At the DFT (PBEsol) level, hexagonal MoSiC2 (P63mc, #186) (+2% uniaxial strain along [0001], other dimensions held) shows a density of states within about 0.2 eV of the Fermi level of 0.451 states/eV per atom, an energy relative to the unstrained cell of 5.664 meV/atom and a uniaxial stress, positive in tension of 8.557 GPa.

According to DFT (PBE), trigonal MoVS2Se2 (P3m1, #156) has a density of states within about 0.2 eV of the Fermi level of 0.271 states/eV per atom, a spin polarisation near the Fermi level of -39.30 % and a largest spin moment on one atom of 0.921 μB.

According to RPBE, cubic Ni2AgSn (Fm-3m, #225) has a density of states within about 0.2 eV of the Fermi level of 0.621 states/eV per atom and a mean Fermi velocity of 5.709 10⁵ m/s.

According to DFT (PBEsol), hexagonal AgAu4Sb (P-6m2, #187) has a density of states within about 0.2 eV of the Fermi level of 0.305 states/eV per atom.

According to DFT (PBEsol), trigonal Pt3TeSe5 (P31m, #157) has a density of states within about 0.2 eV of the Fermi level of 0.293 states/eV per atom.

At the DFT-LDA level, C15 HfV2 (-1% biaxial strain in the (001) plane) shows a density of states within about 0.2 eV of the Fermi level of 2.028 states/eV per atom.

According to DFT (PBEsol), Ca2BiNbO6 (P4/mmm) (remark: doubtful) has a density of states within about 0.2 eV of the Fermi level of 0.143 states/eV per atom.

At the WC level, an ultrathin sheet of WReS4 shows a density of states within about 0.2 eV of the Fermi level of 0.476 states/eV per atom.

At the TPSS level, Mo2SiN (P4/mmm) shows a density of states within about 0.2 eV of the Fermi level of 0.933 states/eV per atom and a mean Fermi velocity of 3.332 10⁵ m/s.

At the revTPSS level, orthorhombic ZrPdSi2 (Pmn21, #31) (+2% uniaxial strain along [001]) shows a density of states within about 0.2 eV of the Fermi level of 0.283 states/eV per atom.

According to revPBE, Ni3Sn4 (C2/m) has a density of states within about 0.2 eV of the Fermi level of 0.401 states/eV per atom.

At the DFT (PBE) level, L10 PtPd (-0.75% biaxial strain in the (001) plane) shows a density of states within about 0.2 eV of the Fermi level of 1.906 states/eV per atom, a mean Fermi velocity of 3.243 10⁵ m/s, an energy relative to the unstrained cell of 1.155 meV/atom and a mean in-plane stress, positive in tension of -1.584 GPa.

According to optB88-vdW, WC-type MoP (+0.8% uniaxial strain along [0001]) has a density of states within about 0.2 eV of the Fermi level of 0.407 states/eV per atom, a mean Fermi velocity of 5.979 10⁵ m/s, an energy relative to the unstrained cell of 1.159 meV/atom and a uniaxial stress, positive in tension of 3.070 GPa.

At the DFT (r2SCAN) level, trigonal Co5Ni2Cu (P3m1, #156) (on the lattice of Co5Ag2Cu) shows a density of states within about 0.2 eV of the Fermi level of 0.802 states/eV per atom, a spin polarisation near the Fermi level of -64.94 % and a largest spin moment on one atom of 2.059 μB.

According to DFT-LDA, 1T-PtTe2 has a density of states within about 0.2 eV of the Fermi level of 0.415 states/eV per atom and a mean Fermi velocity of 5.913 10⁵ m/s.

According to r2SCAN+D3(BJ), trigonal Ga3P2As (P-3m1, #164) has a density of states within about 0.2 eV of the Fermi level of 0.413 states/eV per atom.

At the r2SCAN+D3(BJ) level, VReSTe3 (P3m1) (at 2 GPa) shows a density of states within about 0.2 eV of the Fermi level of 0.942 states/eV per atom.

According to DFT (r2SCAN), orthorhombic Ti4CN3 (Cmmm, #65) (+2% biaxial strain in the (001) plane) has a density of states within about 0.2 eV of the Fermi level of 0.360 states/eV per atom, an energy relative to the unstrained cell of 13.99 meV/atom and a mean in-plane stress, positive in tension of 11.49 GPa.

At the MS2 level, NaSnO3 (P4mm) (remark: doubtful: the average over energy may be far from the value at the Fermi level itself, and can even change the other way) shows a density of states within about 0.2 eV of the Fermi level of 0.941 states/eV per atom.

According to LDA (VWN), 1T-TaS2 (P-3m1, #164) has a density of states within about 0.2 eV of the Fermi level of 0.472 states/eV per atom and a mean Fermi velocity of 5.546 10⁵ m/s.

At the DFT (PBEsol) level, orthorhombic ordered Ta0.5Nb0.5O2 (Cmmm, #65) shows a density of states within about 0.2 eV of the Fermi level of 0.473 states/eV per atom.

According to DFT-LDA, AlZn (P4/mmm) has a density of states within about 0.2 eV of the Fermi level of 0.378 states/eV per atom and a mean Fermi velocity of 13.90 10⁵ m/s.

According to DFT (PBEsol), orthorhombic ordered WGe0.5Si1.5 (Amm2, #38) (+3% biaxial strain in the (100) plane) has a density of states within about 0.2 eV of the Fermi level of 0.162 states/eV per atom, an energy relative to the unstrained cell of 37.83 meV/atom and a mean in-plane stress, positive in tension of 14.05 GPa.

According to DFT (r2SCAN), Ba2TaIrO6 (P4/mmm) (+4.5% biaxial strain in the (001) plane) (remark: doubtful: the average over energy may be far from the value at the Fermi level itself, and can even change the other way) has a density of states within about 0.2 eV of the Fermi level of 0.203 states/eV per atom.

At the DFT (PBE) level, hexagonal NiAl3 (P-6m2, #187) shows a density of states within about 0.2 eV of the Fermi level of 0.408 states/eV per atom and a mean Fermi velocity of 5.916 10⁵ m/s.

According to DFT (r2SCAN), rhombohedral CoPd (R-3m, #166) has a density of states within about 0.2 eV of the Fermi level of 1.095 states/eV per atom, a mean Fermi velocity of 3.643 10⁵ m/s, a spin polarisation near the Fermi level of -76.12 % and a largest spin moment on one atom of 2.119 μB. In the lab, CoPd (alloy, Fm-3m) shows an ordered moment of 2 μB (for Co, neutron diffuse scattering).

According to DFT (PBEsol), tetragonal CaMgH4 (P4/mmm, #123) has a density of states within about 0.2 eV of the Fermi level of 0.056 states/eV per atom, an elastic constant C11 of 94.28 GPa, an elastic constant C12 of 38.97 GPa, an elastic constant C13 of 20.04 GPa, an elastic constant C33 of 127.7 GPa and an elastic constant C44 of -10.22 GPa.

According to DFT-LDA, tetragonal NbWO4 (I-4m2, #119) has a density of states within about 0.2 eV of the Fermi level of 0.239 states/eV per atom.

At the LDA (VWN) level, 1T-PtSe2 shows a density of states within about 0.2 eV of the Fermi level of 0.258 states/eV per atom and a mean Fermi velocity of 4.660 10⁵ m/s.

According to DFT (PBE), Ta3V3GaGe (R3) (at 20 GPa) has a density of states within about 0.2 eV of the Fermi level of 1.417 states/eV per atom.

According to DFT (PBEsol), Hf3Mo3Sn2 (R32) (+2.4% biaxial strain in the (11-20) plane) has a density of states within about 0.2 eV of the Fermi level of 1.021 states/eV per atom, an energy relative to the unstrained cell of 12.62 meV/atom and a mean in-plane stress, positive in tension of 4.530 GPa.

According to DFT (PBE), HfAlC2 (R-3m) (+2% biaxial strain in the (0001) plane) has a density of states within about 0.2 eV of the Fermi level of 0.518 states/eV per atom, a mean Fermi velocity of 4.579 10⁵ m/s, an energy relative to the unstrained cell of 10.95 meV/atom and a mean in-plane stress, positive in tension of 7.732 GPa.